DFT results

LDA+U run on WMoO6 (space group Pmm2) finished: volume = 13.5 Å³/atom
PBEsol run on GaBN2 (space group P3m1, trigonal) finished: volume = 8.6 Å³/atom
PET-OMAD-S (machine-learned potential) run on Lu4SeS3 (space group Pm-3m, cubic) finished: volume = 19.7 Å³/atom
PBEsol run on LaMn2Si2 (space group I4/mmm) finished: volume = 16.5 Å³/atom [expt.: volume = 18.03 Å³/atom (diffraction)]
PBE run on Ba2LaNbO6 (space group C2/m, monoclinic) finished: volume = 16.5 Å³/atom [expt.: volume = 16.10 Å³/atom (diffraction)]
PET-OMat-S (machine-learned potential) run on Ge2STe (space group Cm, monoclinic) finished: volume = 25.0 Å³/atom
PBE run on GeSnSi2O8 (space group P3, trigonal) finished: volume = 18.7 Å³/atom
MACE-MPA-0+D3(BJ) (machine-learned potential) run on MgCd3Zn4O8 (space group P3m1) finished: volume = 13.7 Å³/atom